Crystal  Symmetry  System  expt.  Method  Remark  Result
Pd4Cu5  I4/mmm  -  -  GGA-PBEsol  -  elastic stiffness coefficient c33 205.3 GPa; elastic stiffness coefficient c44 88.92 GPa; isotropic Poisson ratio (VRH) 0.368; speed of sound (longitudinal, polycrystalline) 4.877 km/s; isotropic aggregate VS 2.228 km/s; elastic-constant Debye temperature TD 318.8 K
MgNi3  P63/mmc  (0001) surface, 4.1 Å film  -  LDA  -  N(E) within ~0.2 eV of EF 1.440 states/eV per atom; DOS spin polarization near EF -57.34 %; max. atomic spin moment ms 0.512 Bohr magnetons; magnetocrystalline anisotropy energy (MAE, easy axis positive) -0.020 meV/atom; areal magnetocrystalline anisotropy energy density of the film (easy axis positive) -0.117 mJ/m²; orbital moment m_orb of the most strongly magnetic element 0.042 Bohr magnetons
SrLa2AlO  P2/m  Cl_O, 1 in 6  -  HSE  -  N(E) within ~0.4 eV of EF 0.414 states/eV per atom
InSbSe3  P3m1  freestanding sheet, 2 layers  bulk InSbSe3 (Pnma): band gap 0.92 eV (optical measurement)  r2SCAN+D3(BJ)  -  calculated Eg^dir 0.974 eV
wurtzite-stannite Cu2HgSiS4  -  Zn_Hg, 1 in 4  -  RS-DDH  -  calculated widest DOS gap near the Fermi level EF 1.546 eV; calculated energy gap between occupied and unoccupied states 1.546 eV
TiVO3  R32  Va_V×, 40-atom cell, from the pure elements  -  GGA-PBEsol  not the ground state; doubtful  E_form 1.52 eV
CrRh2Ni5  Pbam  Va_Ni× (site 1 of 3), 32-atom cell  -  HSEsol  -  N(E) within ~0.4 eV of EF 0.420 states/eV per atom; DOS spin polarization near EF -13.63 %; max. atomic spin moment ms 3.059 Bohr magnetons
PtAl3  Pnma  -  -  GGA-PBEsol  doubtful  N(E) within ~0.4 eV of EF 0.242 states/eV per atom
CdCl2  R-3m  freestanding sheet, 1 layer  -  r2SCAN+D3(BJ)  -  cleaving energy 0.19 J/m^2
AlB2-type VB2  P6/mmm  Ga_B, 1 in 16  -  optB88-vdW  doubtful: it includes the strain energy of another functional's geometry  substitutional energy 4.36 eV
M'-type GdTaO4  -  Co_Ta, 1 in 4  -  DD-r2SCANH  -  calculated energy gap between occupied and unoccupied states 2.576 eV; total magnetization of the cell 30 Bohr magnetons; max. atomic spin moment ms 6.951 Bohr magnetons
Au8Zn2Sn  C2/m  (001) facet, 12.8 Å film  -  HSE  -  calculated bandgap 0.00 eV
YTi2Co2  I4/mmm  Fe_Co, 1 in 10  -  r²SCAN  -  N(E) within ~0.4 eV of EF 0.816 states/eV per atom
CsCl-type AlY  -  (110) facet, 7.6 Å film  -  LDA  -  N(E) within ~0.2 eV of EF 1.113 states/eV per atom
La3Ni3Ge2  -  (001) slab, about 8 Å thick (on the ordered crystal's own axes), with Y for the outermost La  -  HSE  -  N(E) within ~0.2 eV of EF 0.817 states/eV per atom
PbMn2O6  P-31m  (11-20) facet, 7.4 Å film  -  HSE12s  not the ground state  max. atomic spin moment ms 2.844 Bohr magnetons
orthorhombic BaTiO3  -  Lu_Ba, 25% Lu  -  r²SCAN  doubtful: the moment doesn't fit the electron count, so bands are partly filled on this k-mesh  total magnetization of the cell 0.619 Bohr magnetons; max. atomic spin moment ms 0.141 Bohr magnetons
In3Al3P2As4  C222  -  -  PET-OMAD-S (machine-learned potential)  -  formation energy -0.33 eV/atom
D022 MoNi3  -  (100) facet, 7.1 Å film  -  r²SCAN  -  surface energy γ 2.78 J/m^2
Sn3Ge8Si  P3m1  As_Si, 1 in 4  -  GGA-PBEsol  doubtful: the moment doesn't fit the electron count, so bands are partly filled on this k-mesh  total magnetization of the cell 0.761 Bohr magnetons; max. atomic spin moment ms 0.059 Bohr magnetons
Pb2As3O6Br  P2_1/m  S_Br, 1 in 4  -  r²SCAN  -  calculated widest DOS gap near the Fermi level EF 2.773 eV; calculated energy gap between occupied and unoccupied states 0.626 eV
Ta8BiS15  R3m  -  -  rVV10  -  N(E) within ~0.4 eV of EF 0.507 states/eV per atom
BaSrO2  P-6m2  (11-20) facet, 9.1 Å film  -  GGA-PBEsol  -  electron affinity 1.14 eV
Zr6AlN  R-3  (11-20) facet, 12.6 Å film  -  GGA-PBEsol  -  N(E) within ~0.2 eV of EF 1.073 states/eV per atom